Simulation summary

At the MACE-MPA-0 (machine-learned potential) level, In₃O₁₂Sc₂Y₃ (R3) shows a formation energy of -2.93 eV/atom.
According to GFN1-xTB (tight binding), NbW3Se8 (P-6m2) has a density of states within about 0.4 eV of the Fermi level of 0.320 states/eV per atom, a shear modulus (Hill average) of 29.11 GPa, a Young's modulus (Hill average) of 74.04 GPa, an elastic constant C11 of 153.6 GPa, an elastic constant C12 of 27.72 GPa and an elastic constant C13 of 14.02 GPa.
At the DFT-PBEsol level, O₉ReW₂ (P3̄m1) shows a density of states within about 0.4 eV of the Fermi level of 0.140 states/eV per atom.
At the revPBE level, Ca₃MnO₇Re (I4mm) (remark: doubtful) shows a magnetic moment of 0.27 μB/atom.
According to DFT-PBE, FLi₂ (P3̄m1) (constrained to the Ag₂F lattice) has a mean distance to the nearest neighbour of 2.156 Å and a mean distance from the Li site to its 3 nearest neighbours of 2.156 Å.
At the PBEsol+D3(BJ) level, Al₃As₂Sb (P3m1) (remark: doubtful: it includes the strain energy of another functional's geometry) shows a formation energy of -0.22 eV/atom.
According to PET-OMAD-S (machine-learned potential), cubic O₃SrZr (Pm3̄m) has a shear modulus (Hill average) of 89.02 GPa, a Young's modulus (Hill average) of 224.6 GPa, an elastic constant C11 of 327.9 GPa, an elastic constant C12 of 71.79 GPa, an elastic constant C44 of 69.55 GPa and a Poisson's ratio (Hill average) of 0.262. In the lab, O3SrZr (Pnma) shows a Poisson's ratio of 0.25. In the lab, O3SrZr (perovskite, Pnma) shows a Young's modulus of 169.5 GPa (ceramic, pressureless sintered, nanoindentation).
At the GW (G0W0 from PBE) level, CdI2-type HfSe₂ shows a theoretical band gap of 0.94 eV. As measured, it has a band gap of 1.13 eV (CdI2 type, indirect, optical absorption).
According to DFT-PBEsol, Au2Cu2InSb (I4mm) has a resistivity times mean free path, ρλ (along c) of 27.59 10⁻¹⁶ Ω m².
According to RPBE, Co₃Ge₂Nb₃Si (P6̄) (remark: doubtful) has a magnetic moment of 0.09 μB/atom.
At the DFT (LDA) level, CdO₃Zn₂ (P6₃mc) (+0.8% axial strain in the [0001] direction) (remark: doubtful: the gap is so narrow that the bands may be crossed or inverted) shows a theoretical band gap of 0.07 eV.
At the LDA (VWN) level, HgSeSnTe (Pmm2) (+3% axial strain in the [010] direction) shows a density of states within about 0.2 eV of the Fermi level of 0.224 states/eV per atom and a mean Fermi velocity of 6.342 10⁵ m/s.
According to PBE0@PBE, a free-standing 2D crystal of ordered InSe₀.₅S₀.₅ has an ionization potential of 6.36 eV.
At the Stillinger-Weber (force field) level, HgS₃Zn₂ (P3m1) shows a volume of 21.5 Å³/atom.
At the DFT (LDA) level, WRe7 (Pmmm) (+3% uniaxial strain along [100]) shows a density of states within about 0.2 eV of the Fermi level of 0.831 states/eV per atom.
At the MACE-MPA-0 (machine-learned potential) level, CsCl-type CoFe shows a volume of 11.7 Å³/atom. Experimentally, it has a volume of 11.66 Å³/atom (diffraction).
According to DFT-PBEsol, w-BN (+1% axial strain in the [0001] direction) has a volume of 5.9 Å³/atom. In the lab, unstrained BN (F-43m) shows a volume of 5.91 Å³/atom (diffraction).
At the DFT-PBEsol level, La2TiCoO6 (Fm-3m) shows a volume of 11.4 Å³/atom.
According to DFT-PBE, ordered Mg₀.₅Zn₀.₅O (P3m1) has a volume of 12.3 Å³/atom.
According to PET-OMat-S (machine-learned potential), AlCu₃Ni₂ (Pm) (-1.2% (001) biaxial strain) has an energy relative to the unstrained cell of 3.297 meV/atom and a mean in-plane stress, positive in tension of -3.812 GPa.
At the DFT-PBEsol level, PdNi3 (Cmmm) (-3.6% biaxial strain in the (100) plane, other dimensions held) shows a density of states within about 0.2 eV of the Fermi level of 1.532 states/eV per atom, a spin polarisation near the Fermi level of -74.89 %, a largest spin moment on one atom of 0.699 μB, an energy relative to the unstrained cell of 53.22 meV/atom and a mean in-plane stress, positive in tension of -22.27 GPa.
According to DFT (LDA), WC-type NNb (at 5 gigapascals) has a volume of 10.3 Å³/atom. When NNb (P-6m2) at ambient pressure is measured, the volume is 10.44 Å³/atom (diffraction).
According to DFT-PBE, ScSi₂V (Pmc2₁) has a density of states within about 0.2 eV of the Fermi level of 0.374 states/eV per atom.
According to MACE-MPA-0 (machine-learned potential), In₃N₈Sc₄Y (Pm) has a shear modulus (Hill average) of 107.8 GPa, a Young's modulus (Hill average) of 266.8 GPa, a Poisson's ratio (Hill average) of 0.237, a longitudinal speed of sound in a polycrystal of 7.191 km/s, a transverse speed of sound in a polycrystal of 4.220 km/s and an elastic Debye temperature of 601.2 K.